DFT results

With PBE, we obtain for a sheet of AlHO2 a height difference Δz between the highest and lowest atoms of 0.001 Å, a unit-cell edge length a of 2.728 Å, a lattice constant b of 4.822 Å and an average nearest-neighbor distance at the 4-coordinate Al site of 1.807 Å. With PET-MAD-S 1.6 (machine-learned potential), we obtain for rutile F₂Mg (P4₂/mnm) a volume of 11 Å³/atom. Measurements on it find a volume of 10.88 Å³/atom (diffraction). Calculations on ordered Hf₀.₅Zr₀.₅O₂ (P-4m2) (+3.38% shear deformation between [110] and [001]) with GLLB-SC (remark: doubtful) yield a reciprocal of the direction-averaged inverse hole effective mass of 1.784 m_e. With WC, we obtain for Ge₄Nb₃Sb₂TaZn₂ (I4mm) a ΔEf of -0.1 eV per atom. Calculations on Hf₄S₃SeTe₄ (P3m1) with LDA yield a volume of 25 Å³/atom. With r2SCAN, we obtain for Ga₃Hf₅ (P6₃/mcm) a unit-cell edge length a of 7.943 Å, a cell length c of 5.674 Å, a density ρ of 11.80 g/cm^3, a mean NN distance of 2.751 Å, a shortest Ga–X distance (X in the first shell) of 2.725 Å and a longest Ga–X distance (X = first-shell neighbor) of 3.312 Å. When Ga3Hf5 (P63/mcm) is measured, a = 7.96, c = 5.678 Å (powder X-ray diffraction). Calculations on O₃Te (R-3c) (at p = 5 GPa) with PBE+D3(BJ) yield a min. optical phonon freq. at Γ (imag. as negative) of 164.4 cm-1. With PBE, we obtain for ClNdO (Cmme) a maximum local spin moment of 2.826 Bohr magnetons. Calculations on Zn2SeTe (Pmmm) with PBE yield a ΔEf of -0.3 eV per atom. With r2SCAN, we obtain for Ba4Mg2In2Si3Ge (Fmm2) (+1% uniaxial strain along [001]) a volume of 31 Å³/atom. With PBEsol, we obtain for MgCo3O4 (P3m1) a total magnetic moment per atom of 1.1 Bohr magnetons per atom. With PBEsol, we obtain for cubic O₃RuSr a density ρ of 6.554 g/cm^3, a mean NN distance of 2.119 Å, a unit-cell edge length a of 3.914 Å and an average nearest-neighbor distance at the 6-coordinate Ru site of 1.957 Å. When O3RuSr (orthorhombic, Pnma) is measured, the density is 6.484 g/cm³. Calculations on CNZr₂ (P4/mmm) with CHGNet 0.3.0 (machine-learned potential) yield a volume of 13 Å³/atom. Calculations on beta-Ge3N4 (P63/m) (started as P63/m) with PBEsol yield a calculated minimum vertical band gap of 1.842 eV. With PBE, we obtain for 8H-SZn (+3% uniaxial strain parallel to [0001]) an average transverse strain of -0.642 %. Calculations on Cu₆TaW (P4/mmm) with PET-OMat-S (machine-learned potential) (remark: without LO-TO splitting) yield a highest Γ-point phonon frequency of 245 cm-1. Calculations on Al₂InN₆Sc₃ (P3m1) with SCAN yield an effective mass of electrons of 0.36 m_e. With PBEsol, we obtain for B₂Mn (P6/mmm) (remark: not the ground state) a DOS within ~0.2 eV of EF of 0.311 states/eV per atom, an average band velocity magnitude at EF of 4.994 10⁵ m/s, a spin polarization around the Fermi energy of -1.55 % and a maximum local spin moment of 1.720 Bohr magnetons. In experiments on B2Mn (P6/mmm), the ordered moment is 2.6 μB (powder, for Mn, neutron diffraction). Calculations on FeNiPt (P3m1) (-1% equibiaxial strain in (0001)) with EAM (force field) yield a volume of 12 Å³/atom. Calculations on ClCr₂P (P4mm) with PBE yield a total magnetic moment per atom of 0.0 Bohr magnetons per atom. Calculations on Ba₃O₉Ti₂Zr (P4/mmm) (-1.2% equibiaxial strain in (001)) with rigid-ion Morse (force field) yield a strain energy of 3.754 meV per atom and a mean in-plane stress σ∥ (positive = tensile) of -3.789 GPa. Calculations on AsCNaTi₂ (P4mm) with MACE-MPA-0 (machine-learned potential) yield a volume of 20 Å³/atom. With SCAN, we obtain for CHf₃N₂ (Immm) (remark: doubtful: it includes the strain energy of another functional's geometry) a ΔEf of -1.7 eV per atom. Calculations on MoReS₄ (P-6m2) (at p = 2 GPa) with LDA yield a DOS within ~0.2 eV of EF of 0.508 states/eV per atom.